Calculated properties

Within MS2, CsNaBeF4 (P63) (remark: doubtful: it includes the strain energy of another functional's geometry) is found to have a formation enthalpy of -3.0 eV per atom.

Within PBE, Ta3S4 (P63/m) is found to have a mass per unit volume of 8.233 g/cm³, a mean nearest-neighbour distance of 2.486 Å, a unit-cell parameter a of 9.677 Å, a c-axis lattice parameter of 3.338 Å and a mean distance between the tantalum site and the 8 closest atoms of 2.619 Å.

Within PET-OMat-S (machine-learned potential), L10 FeNi (-2% (001) biaxial strain) is found to have a mean atomic volume of 11 Å³/atom. As measured, unstrained FeNi (P4/mmm) has a volume of 11.49 Å³/atom (diffraction).

FePtNi2 (F-43m) was studied in MACE-MPA-0 (machine-learned potential), where its elastic stiffness c11 equals 154.2 GPa, its elastic stiffness c12 equals 227.9 GPa and its elastic stiffness c44 equals 112.5 GPa.